Benchmark for RbC4O2N2H3S (C2/m)

### Volume
| source | value | notes |
|---|---|---|
| r2SCAN meta-GGA | 12.98 Å³/atom | calculated |
| lab | 12.85 Å³/atom | 300 K, diffraction |